Simulation summary

formula  symmetry  theory  result  experiment
Cs2CuO2  Immm  r2SCAN meta-GGA  volume 19.8 Å³ per atom  Cs2CuO2 (I4/mmm): volume = 23.03 Å³/atom (diffraction)
MnRhGe  Pnma  r2SCAN meta-GGA  formation energy -0.51 eV per atom  -